First-principles data

At the Stillinger-Weber (force field) level, Hg4SeS3 [Pmm2] shows a shear modulus (VRH average) of 22.70 GPa, an E_Hill of 60.88 GPa, a maximum zone-centre vibrational frequency of the computational cell of 345.4 cm-1, a Poisson's ratio (Hill) of 0.341, an aggregate compressional wave velocity VP of 3.461 km/s and a vt (polycrystal) of 1.700 km/s. According to DFT-LDA, an As atom occupying a S lattice site in Hf2ZrS2Se4 [Cm] (site fraction 1/6) has a calculated gap between the highest occupied and lowest unoccupied levels of 0.000 eV. According to rev-vdW-DF2, a two-dimensional (2D) nanosheet of alpha-germanium selenide (2 monolayers) has a valence band maximum below the vacuum level of 4.7 eV. As measured, GeSe (orthorhombic layered, Pnma) has an ionisation energy of 5.48 eV (XPS). According to DFT-LDA, TiVSi4 [P2/c] has a unit-cell edge length a of 5.792 Å, a b of 4.630 Å and a unit-cell parameter c of 5.773 Å. According to DFT (PBE), a (10-10)-oriented Mg2SnZn3S3Se3 surface [P31m] (6.0 Å thick film) has a valence band maximum below the vacuum level of 5.0 eV. At the DFT (PBE) level, an Al atom occupying a Si lattice site in GeSi2O6 [C2] (site fraction 1/8) shows an energy of substitution of 2.3 eV. At the PET-OMat-S+D3(BJ) (machine-learned potential) level, a (11-20) slab of magnesium zinc oxide (MgZn3O4) [P3m1] (4.9 Å thick film) shows a surface energy σ of 1.4 J/m^2. According to LAK, a Hg atom occupying an Al lattice site (site 3 of 6) in gallium aluminum phosphide (GaAl6P7) [Cm] (site fraction 1/18) (remark: doubtful: it includes the strain energy of another functional's geometry) has an energy of substitution of 3.5 eV. According to PBE0@PBE, a slab cut parallel to the (0001) plane of SiO2 (silica) (roughly 7 Å in thickness, outermost O sites occupied by S) has a calculated smallest direct gap of 4.848 eV. At the DFT (PBEsol) level, a Bi atom occupying a Si lattice site in chalcopyrite zinc silicon arsenide [I-42d] (site fraction 1/8) shows an energy of substitution of 1.5 eV. According to WC, Ge2N2O [Cmc2_1] has a directionally averaged hole effective mass (harmonic mean) of 1.452 m0. At the r2SCAN meta-GGA level, Ta2O5 [Cmmm] (remark: doubtful: it includes the strain energy of another functional's geometry) shows a formation energy of -3.1 eV atom⁻¹. When Ta2O5 (phase not stated) is measured, the formation enthalpy is -2060 kJ/mol. According to DFT (PBEsol), rock-salt cadmium sulfide has a shear modulus (VRH average) of 37.96 GPa, an E_Hill of 99.00 GPa, a C11 of 143.0 GPa, a C12 of 54.67 GPa, a C44 of 34.32 GPa and a Poisson's ratio (Hill) of 0.304. When CdS (P63mc) is measured, the Young's modulus is 45 GPa. When CdS (hexagonal, P63mc) is measured, the shear modulus is 15 GPa (polycrystal, 293 K) and the Poisson's ratio is 0.38 (polycrystal, 293 K). According to PET-OMat-S (machine-learned potential), a (100) slab of cobalt nickel boride (CoNiB2) [Pmn2_1] (4.5 Å thick film) has a surface energy σ of 2.7 J/m^2. At the DFT (PBEsol) level, a (100) slab of titanium chromium oxide (TiCrO4) [Pmn2_1] (4.4 Å thick film) shows an average nearest-neighbor distance ⟨dNN⟩ of 1.744 Å, a distance between the top and bottom atomic planes of the slab of 5.330 Å and a min. internuclear distance of 1.569 Å. According to DFT (PBE), the (11-20) surface of AgIn [P3m1] (8.2 Å film) has an average nearest-neighbor distance ⟨dNN⟩ of 2.878 Å, a distance between the top and bottom atomic planes of the slab of 6.735 Å and a min. internuclear distance of 2.778 Å. According to optB86b-vdW, a neutral Al vacancy in sodium aluminum phosphide (Na3AlP2) [C2/c] (24-atom supercell) has a total magnetization of the cell of 2.998 μ_B and a maximum atom-resolved spin moment of 0.260 μ_B. According to DFT (PBEsol), the (010) surface of Fe2Co [Fmmm] (4.0 Å film) has an electronic density of states near the Fermi level (within about 0.2 eV) of 0.913 states/eV per atom, a spin polarisation near the Fermi level of -47.33 % and a maximum atom-resolved spin moment of 2.641 μ_B. According to DFT (PBEsol), In2Ga3P2As3 [Imm2] has a calculated VBM–CBM gap of 0.3 eV. According to DFT-LDA, scandium aluminum indium nitride (Sc4AlInN6) [C2/m] has a conduction-band effective mass of 0.40 m0. At the DFT (PBEsol) level, a (11-20) slab of manganese nickel gold antimonide (Mn2NiAuSb2) [R3m] (4.3 Å thick film) shows a net magnetic moment μ of 1.5 Bohr magnetons per atom. According to DFT (PBE), LaB5P [P4mm] has an electronic density of states near the Fermi level (within about 0.2 eV) of 0.280 states/eV per atom. At the DFT-LDA level, a two-dimensional (2D) nanosheet of rhombohedral graphite (carbon) [R-3m] (layer count 1) (remark: doubtful) shows an E_vac − EF of 4.5 eV. Experiment gives C (graphene, P63/mmc) a work function of 4.6 eV (monolayer). At the DFT (PBE) level, cesium strontium lead fluoride (Cs2SrPbF6) [Fm-3m] shows a formation energy of -2.9 eV atom⁻¹.